DFT results

Compound, Symmetry, Theory, Remark, Calculated band gap [eV], measured
Sm2Ti2O5S2, #139, r²SCAN, 4f levels left out, 1.15, band gap 2.0 eV
SrBi4S7, Cm, r2SCAN+rVV10, -, 1.29, -
Li4Be3(PO4)3Br, #218, r²SCAN, -, 6.68, -
Li2CeBr6, #162, r2SCAN+rVV10, -, 1.45, -
Rh2UO6, P42/mnm, r²SCAN, -, 0.65, -
Na2MnGeO4, #7, r2SCAN+U, -, 2.40, -
sillimanite (Al2SiO5), -, r²SCAN, -, 5.96, "band gap 9.1 eV (single crystal, XPS valence edge plus core-level electron energy loss onset)"
YbNiAl2, Cmcm, r²SCAN, -, 0.00, -
Ruddlesden–Popper Cs2SnI2Cl2, I4/mmm, r2SCAN+rVV10, -, 1.63, optical gap 2.62 eV
Cu2HgGeSe2S2, #42, r²SCAN, -, 0.22, -
Sc2AsS, #166, r²SCAN, -, 0.00, -
Ba4Bi3, #220, r2SCAN+rVV10, -, 0.00, -
NaBaSbS3, #14, r2SCAN+rVV10, -, 2.29, -
BaMoF6, #2, r2SCAN+U, -, 2.00, -
PdSe2, #14, r2SCAN+rVV10, -, 0.43, "PdSe2 (Pbca): band gap 0.4 eV (powder, resistivity)"
cubic double perovskite Ba2BiTaO6, -, r²SCAN, -, 3.00, "Ba2BiTaO6 (R-3): band gap 3.2 eV (film, 40 nm, optical absorption)"
PuBr3-type DyCl3, -, r2SCAN+rVV10, 4f levels left out, 3.97, -
BaZnCl4, Pbcn, r2SCAN+rVV10, -, 5.37, -
CsCdBr3, P63/mmc, r2SCAN+rVV10, -, 3.53, optical gap 4.1 eV (experimental value quoted from earlier work)
Zn2SnTe4, P-42m, r2SCAN+rVV10, -, 0.00, -
MnSnF4, P-1, r2SCAN+U, -, 3.41, -
MoOF3, #8, r2SCAN+U+rVV10, -, 1.41, -
Ba4InTaO8, #65, r²SCAN, -, 3.90, -
Ba4OF6, P42/nmc, r²SCAN, -, 3.99, -
YbCu2Si2, #139, r²SCAN, -, 0.00, "band gap 0 eV (a metal, no gap)"
K2ZnO2, #72, r²SCAN, -, 2.67, -
ordered MgTe0.75S0.25, #31, r2SCAN+rVV10, -, 3.07, -
Na6PbO5, I4mm, r²SCAN, -, 1.76, -
AgCrO3F, #12, r2SCAN+rVV10, -, 1.55, -
Na2WO4, #227, r²SCAN, -, 5.71, -
LiAlCl4, #14, r²SCAN, -, 6.40, -
Cs2NaInCl6, #225, r2SCAN+rVV10, -, 3.77, "optical gap 4.9 eV (powder, UV-vis absorption)"